DFT (PBEsol) gives GaAlIn2Sc8 (Imm2) a formation enthalpy of -0.42 eV per atom. WC predicts that Ba2CN2O (R-3m) (remark: doubtful: it includes the strain energy of another functional's geometry) has a formation enthalpy of -1.38 eV per atom. TM gives InWTi2 (P4/mmm) (+1% uniaxial strain along [110]) a N(E) within ~0.2 eV of EF of 0.610 states/eV per atom, a mean magnitude of the group velocity on the Fermi surface of 3.536 10⁵ m/s, a total energy per atom referenced to zero strain of 0.953 meV atom⁻¹ and a stress along the uniaxial loading direction (positive for tension) of 2.142 GPa. hybrid DFT (HSE06) predicts that Re4Nb (I4/mmm) has a N(E) within ~0.2 eV of EF of 0.746 states/eV per atom. r2SCAN+SOC gives PbCdSn2Se4 (P2/m) (-1.5% uniaxial strain along [100]) a total energy per atom referenced to zero strain of 0.980 meV atom⁻¹ and a stress along the uniaxial loading direction (positive for tension) of -0.780 GPa. SevenNet-0 (machine-learned potential) predicts that AgLi2PSeS3 (Cm) has a vt (polycrystal) of 1.742 km/s and a Debye temperature ΘD from the average sound velocity of 209.8 K. SevenNet-l3i5 (machine-learned potential) predicts that YScAu (I4mm) has a bulk modulus K of 52 GPa. DFT (PBEsol) predicts that InTa3 (P4/mmm) has a bulk modulus K of 169 GPa. DFT (r2SCAN) predicts that alpha-PbO2 (Pbcn) has a volume of 13.7 Å³ per atom. In experiments on it, the volume is 13.49 Å³/atom (diffraction). DFT (PBEsol) gives BaMnN3 (Cmcm) a volume of 14.3 Å³ per atom. DFT (r2SCAN) predicts that NbTa2Sb (Ama2) has a total EPC strength λ of 0.333 and an electron mean free path (EMFP) at room temperature of 5.470 nm. MS0 gives TiNbMoGe (P4mm) a N(E) within ~0.2 eV of EF of 0.705 states/eV per atom and a mean magnitude of the group velocity on the Fermi surface of 3.532 10⁵ m/s. HISS predicts that HgNa2SiSe4 (I-42m) has a calculated smallest direct gap of 2.942 eV, a harmonic average of the effective mass of holes over crystal directions of 0.859 m0, a VRH shear modulus G of 12.50 GPa, a polycrystalline Young's modulus (Hill) of 32.88 GPa, a C11 of 38.22 GPa and a C12 of 26.79 GPa. DFT (r2SCAN) predicts that HfSiO4 (I41/amd) (at 15 GPa) has a relative volume change of -5.304 %. DSH predicts that Cs2LiInF6 (P-3m1) has a calculated band gap of 11.56 eV. DFT (PBEsol) predicts that ordered Mg0.5Hg0.5O (R-3m) (+1% uniaxial strain along [1-100]) has a calculated smallest direct gap of 2.282 eV. WC predicts that SrNaP (F-43m) has a calculated band gap of 1.53 eV. revTPSS predicts that Bi2S3 (P21/m) (on the lattice of Bi2Se3) has a calculated smallest direct gap of 1.393 eV. As measured, Bi2S3 (Pnma) has a smallest direct gap of 1.7 eV (electrodeposited film). DFT (r2SCAN) gives Au8SeF6 (R-3) a lowest ω_opt(Γ) (< 0 if imaginary) of -70.11 cm-1. DFT (r2SCAN) gives PdSbAs (Pmn21) (+0.8% biaxial strain in the (001) plane) a longest Pd–neighbour distance in the first coordination sphere of 2.680 Å and a relative change in the (001) interplanar spacing of -0.476 %. DFT (r2SCAN) gives Hg2ZnSSe2 (Cmc21) (remark: doubtful: the gap is so narrow that the bands may be inverted) a harmonic average of the effective mass of holes over crystal directions of 0.080 m0. AM05 predicts that Ca4GeTe5 (I4) has a harmonic average of the effective mass of holes over crystal directions of 0.735 m0. hybrid DFT (HSE06) gives Hf2PtNi (Amm2) a N(E) within ~0.2 eV of EF of 0.446 states/eV per atom and a mean magnitude of the group velocity on the Fermi surface of 4.203 10⁵ m/s. DFT (PBEsol) gives CuPtW (P4/nmm) (-2% biaxial strain in the (110) plane) a N(E) within ~0.2 eV of EF of 0.435 states/eV per atom, a total energy per atom referenced to zero strain of 10.46 meV atom⁻¹ and a mean in-plane stress (negative in compression) of -6.093 GPa.